Simulation summary

Compound; Space group; System; Method; Remark; Result; observed
SrMgCuSb2; P3m1; -; PBE; -; density of states N(E) averaged over approximately EF ± 0.2 eV 0.466 states/eV per atom; -
MnFeNi; P3m1; [0001], [1-100] shear strain component = +1.8%; PBEsol; -; "density of states N(E) averaged over approximately EF ± 0.2 eV 1.283 states/eV per atom; average Fermi velocity 2.791 10⁵ m/s; energy difference ΔE with respect to the unstrained lattice 1.222 meV per atom; tangential stress 2.162 GPa"; -
Pt2OTe; -; 2D form; LDA; -; density of states N(E) averaged over approximately EF ± 0.2 eV 0.811 states/eV per atom; -
NbMoN2; P3m1; [1-100], [0001] shear strain component = +1.5%; revTPSS; -; density of states N(E) averaged over approximately EF ± 0.2 eV 0.322 states/eV per atom; -
TaWMo2P4; Amm2; +2% biaxial strain in the (001) plane, other dimensions held; PBEsol; -; "density of states N(E) averaged over approximately EF ± 0.2 eV 0.471 states/eV per atom; energy difference ΔE with respect to the unstrained lattice 20.32 meV per atom; average in-plane stress (tensile positive) 10.89 GPa"; -
RhCo; P-6m2; (0001) in-plane biaxial strain of -2%; LDA; -; "density of states N(E) averaged over approximately EF ± 0.2 eV 1.532 states/eV per atom; average Fermi velocity 2.969 10⁵ m/s; spin polarisation in the vicinity of the Fermi level 18.01 %; maximum atom-resolved spin moment 1.460 Bohr magnetons"; -
CuSn4AuBi4; C2; +2.4% biaxial strain in the (001) plane, other dimensions held; PBE; -; "density of states N(E) averaged over approximately EF ± 0.2 eV 0.551 states/eV per atom; energy difference ΔE with respect to the unstrained lattice 9.908 meV per atom; average in-plane stress (tensile positive) 2.062 GPa"; -
rock-salt aluminum arsenide; Fm-3m; -; PBE; -; "density of states N(E) averaged over approximately EF ± 0.2 eV 0.427 states/eV per atom; average Fermi velocity 7.469 10⁵ m/s; Voigt–Reuss–Hill shear modulus 31.87 GPa; Young's modulus (Voigt–Reuss–Hill average) 84.67 GPa; single-crystal elastic constant C11 161.0 GPa; single-crystal elastic constant C12 42.78 GPa"; AlAs (F-43m): shear modulus 42.4 GPa, Young's modulus 116 GPa
TiBiFe2O6; R3; under an applied pressure of 9 GPa; PBE; -; "density of states N(E) averaged over approximately EF ± 0.2 eV 0.733 states/eV per atom; maximum atom-resolved spin moment 3.520 Bohr magnetons"; -
MnNiAlSn; F-43m; on the lattice of MnNiGaSn; AM05; -; "density of states N(E) averaged over approximately EF ± 0.2 eV 0.721 states/eV per atom; average Fermi velocity 2.872 10⁵ m/s; spin polarisation in the vicinity of the Fermi level -63.18 %; maximum atom-resolved spin moment 3.263 Bohr magnetons"; -
Co3Rh; R-3m; -; PBE; doubtful; density of states N(E) averaged over approximately EF ± 0.2 eV 1.245 states/eV per atom; -
HCoSe2; Cmcm; at 2.5 GPa; LDA; -; density of states N(E) averaged over approximately EF ± 0.2 eV 0.486 states/eV per atom; -
SrCaScIrO6; F-43m; -; LAK; -; "density of states N(E) averaged over approximately EF ± 0.2 eV 0.250 states/eV per atom; spin polarisation in the vicinity of the Fermi level -99.95 %; maximum atom-resolved spin moment 1.211 Bohr magnetons"; -
Li2SrGa2; I4/mmm; -; PBE; -; density of states N(E) averaged over approximately EF ± 0.2 eV 0.310 states/eV per atom; -
Ni (nickel); -; -; PBEsol; -; "density of states N(E) averaged over approximately EF ± 0.2 eV 1.609 states/eV per atom; average Fermi velocity 2.960 10⁵ m/s; spin polarisation in the vicinity of the Fermi level -79.13 %; Voigt–Reuss–Hill shear modulus 109.9 GPa; Young's modulus (Voigt–Reuss–Hill average) 284.0 GPa; single-crystal elastic constant C11 317.5 GPa"; shear modulus 75 GPa (fcc), Young's modulus 207 GPa, C11 245 GPa (single crystal, 300 K)
VH2 (vanadium dihydride); Fm-3m; same cell size and shape as TiH2; LDA; -; "density of states N(E) averaged over approximately EF ± 0.2 eV 0.558 states/eV per atom; average Fermi velocity 3.069 10⁵ m/s; maximum atom-resolved spin moment 0.000 Bohr magnetons"; -
Zr2Fe; I4/mcm; +3.38% shear strain between [001] and [110]; PBEsol; -; "density of states N(E) averaged over approximately EF ± 0.2 eV 1.004 states/eV per atom; energy difference ΔE with respect to the unstrained lattice 1.675 meV per atom; tangential stress 0.872 GPa"; -
PbSnSbCl; Amm2; -; AM05; -; "density of states N(E) averaged over approximately EF ± 0.2 eV 0.328 states/eV per atom; average Fermi velocity 7.053 10⁵ m/s"; -
NbC; P-6m2; on the lattice of NbN; PBEsol; -; density of states N(E) averaged over approximately EF ± 0.2 eV 0.707 states/eV per atom; -
Ni3Cu5; Cm; (001) in-plane biaxial strain of +1.5%; PBEsol; doubtful; density of states N(E) averaged over approximately EF ± 0.2 eV 0.784 states/eV per atom; -
TaNbCN; P4/mmm; -; PBEsol; -; "density of states N(E) averaged over approximately EF ± 0.2 eV 0.410 states/eV per atom; average Fermi velocity 8.215 10⁵ m/s"; -
Pb2GeSi5; Cm; -1% uniaxial strain along [010]; PBEsol; -; "density of states N(E) averaged over approximately EF ± 0.2 eV 0.096 states/eV per atom; energy difference ΔE with respect to the unstrained lattice 0.685 meV per atom; applied uniaxial stress (σ > 0 for tension) -0.908 GPa"; -
L12-ordered Fe3Pt; -; (001) in-plane biaxial strain of -1%; r²SCAN; -; "density of states N(E) averaged over approximately EF ± 0.2 eV 0.933 states/eV per atom; average Fermi velocity 2.908 10⁵ m/s; spin polarisation in the vicinity of the Fermi level -72.96 %; maximum atom-resolved spin moment 3.129 Bohr magnetons; energy difference ΔE with respect to the unstrained lattice -2.329 meV per atom; average in-plane stress (tensile positive) 1.898 GPa"; unstrained Fe3Pt (Pm-3m): ordered moment 2.7 μB (for Fe)
ZrSnSe4; -; 2D form; PBEsol; -; density of states N(E) averaged over approximately EF ± 0.2 eV 0.203 states/eV per atom; -